Within r2SCAN+U, rhombohedral barium cerium uranium oxide Ba2Ce2U3O11 (R-3m) is found to have a calculated minimum direct band gap of 0.37 eV.
Within DFT-r2SCAN, the (112) facet of tetragonal LaPt2B2C (I4/mmm) is found to have an E_surf of 1.10 J m⁻².
NaMn2AcO6 (Fm-3m) was studied in DFT-r2SCAN, where its volume equals 10.9 Å3/atom.
Within DFT-r2SCAN, orthorhombic radium titanium oxide RaTiO3 (Cmc21) is found to have a total magnetic moment per atom of 0.00 μB per atom.
tetragonal europium aluminum hydride EuAl2H8 (I4/m) was studied in r2SCAN+U, with Eu²⁺ and U = 5 eV, where its band gap calculated using r²SCAN+U with explicit 4f electrons equals 2.82 eV.
Within DFT-r2SCAN, Re2NiOs (Ama2) is found to have a total magnetic moment per atom of 0.00 μB per atom.
tetragonal Cr-Zn compound CrZn (P4/mmm) was studied in DFT-PBE, where its largest site-resolved magnetic moment equals 2.85 Bohr magnetons, its saturation magnetization equals 0.00 T, its absolute spin polarisation at the Fermi level equals 0.0 % and its ferromagnetic stabilization energy relative to the lowest competing magnetic order equals -240 meV per magnetic atom.
tetragonal lead selenide PbSe2 (I4/mcm) was studied in r2SCAN+rVV10, where its shear elastic modulus equals 22 GPa and its Young's modulus E equals 59 GPa.
Within DFT-r2SCAN, cubic lithium calcium americium hydride Li2CaAmH6 (Fm-3m) is found to have a bulk modulus B of 52 GPa.
Within r2SCAN+U, CsFeF3 (Cmmm) is found to have a ρ_calc of 5.24 g cm⁻³ and an energy relative to competing phases of 19 meV per atom.
Within r2SCAN+rVV10, orthorhombic potassium silver bromide KAg2Br3 (Immm) is found to have a ρ_calc of 4.83 g cm⁻³, an energy relative to competing phases of 36 meV per atom and a crystal binding energy relative to isolated atoms of 2.87 eV atom⁻¹.
Within DFT-r2SCAN, orthorhombic Ta-Co-Ir compound TaCo3Ir (Cmmm) is found to have an enthalpy of formation of -0.21 eV atom⁻¹.
rhombohedral calcium bismuth niobium oxide Ca2BiNbO6 (R3) was studied in r2SCAN+rVV10, where its ρ_calc equals 5.74 g cm⁻³, its energy relative to competing phases equals 45 meV per atom and its crystal binding energy relative to isolated atoms equals 5.85 eV atom⁻¹.
Li2Ce2Cu8Al7 (C2/m) was studied in DFT-PBE, where its largest site-resolved magnetic moment equals 0.51 Bohr magnetons, its saturation magnetization equals 0.00 T, its absolute spin polarisation at the Fermi level equals 0.0 % and its ferromagnetic stabilization energy relative to the lowest competing magnetic order equals -1 meV per magnetic atom.
Within DFT-PBE, cubic Li-Pd-Al compound LiPd2Al (Fm-3m) is found to have a volume of 13.7 Å3/atom.
Within r2SCAN+U, rhombohedral nickel technetium oxide NiTcO3 (R3c) is found to have a largest site-resolved magnetic moment of 1.65 Bohr magnetons, a saturation magnetization of 0.00 T and a ferromagnetic stabilization energy relative to the lowest competing magnetic order of -116 meV per magnetic atom.
Within DFT-HSE06, tetragonal yttrium protactinium oxide YPaO4 (I41/amd) is found to have a calculated band gap E_g of 4.49 eV.
rhombohedral thallium copper sulfide TlCu3S8 (R-3) was studied in r2SCAN+rVV10, where its total magnetic moment per atom equals 0.00 μB per atom.
Within DFT-r2SCAN, hexagonal Li-Gd-Sn compound LiGdSn (P-62m) is found to have a largest site-resolved magnetic moment of 7.16 Bohr magnetons, a saturation magnetization of 0.00 T, an absolute spin polarisation at the Fermi level of 0.0 % and a ferromagnetic stabilization energy relative to the lowest competing magnetic order of -18 meV per magnetic atom.
V3O7 (P21/m) was studied in r2SCAN+rVV10, where its shear elastic modulus equals 36 GPa and its Young's modulus E equals 88 GPa.
Within DFT-r2SCAN, rhombohedral magnesium nickel germanide Mg2Ni3Ge (R-3m) is found to have an enthalpy of formation of -0.35 eV atom⁻¹.
Within DFT-r2SCAN, MnP-type FeS is found to have an enthalpy of formation of -0.48 eV atom⁻¹. Experiment gives FeS (phase not stated) a formation enthalpy of -101.7 kJ/mol (298 K).
MnTcO3 (R-3) was studied in r2SCAN+U, where its largest site-resolved magnetic moment equals 4.06 Bohr magnetons, its saturation magnetization equals 0.41 T and its ferromagnetic stabilization energy relative to the lowest competing magnetic order equals -174 meV per magnetic atom.
trigonal copper scandium sulfide CuScS2 (P3m1) was studied in vdW-DF3-opt2, where its enthalpy of formation equals -1.39 eV atom⁻¹.
hexagonal barium zinc tungsten oxide Ba2ZnWO6 (P63mc) was studied in DFT-r2SCAN, where its volume equals 14.0 Å3/atom. When Ba2ZnWO6 (Fm-3m) is measured, the volume is 13.37 Å³/atom (diffraction).
Within DFT-HSE06, trigonal lithium niobium oxide LiNbO3 (P-3) is found to have a total magnetic moment per atom of 0.00 μB per atom.
rhombohedral lithium chromium rhenium oxide Li2CrReO6 (R3) was studied in r2SCAN+U, where its largest site-resolved magnetic moment equals 2.29 Bohr magnetons, its saturation magnetization equals 0.00 T and its ferromagnetic stabilization energy relative to the lowest competing magnetic order equals -26 meV per magnetic atom.
Within DFT-PBE, rhombohedral U2ZrB4H2 (R-3m) is found to have a ρ_calc of 10.77 g cm⁻³, an energy relative to competing phases of 52 meV per atom, a crystal binding energy relative to isolated atoms of 5.93 eV atom⁻¹ and a D(E_F) of 0.60 per eV per atom.
orthorhombic potassium cobalt oxide K2CoO2 (Ibam) was studied in r2SCAN+rVV10, where its total magnetic moment per atom equals 0.00 μB per atom.
Within DFT-r2SCAN, orthorhombic lithium europium antimonide LiEuSb (Pnma) is found to have a total magnetic moment per atom of 2.33 μB per atom.
monoclinic manganese tungsten bromide MnWBr5 (C2/m) was studied in r2SCAN+U+rVV10, where its largest site-resolved magnetic moment equals 4.44 Bohr magnetons, its saturation magnetization equals 0.00 T and its ferromagnetic stabilization energy relative to the lowest competing magnetic order equals -191 meV per magnetic atom.
Within DFT-r2SCAN, tetragonal rubidium nickel hydride Rb2NiH4 (I4/mmm) is found to have an enthalpy of formation of -0.24 eV atom⁻¹.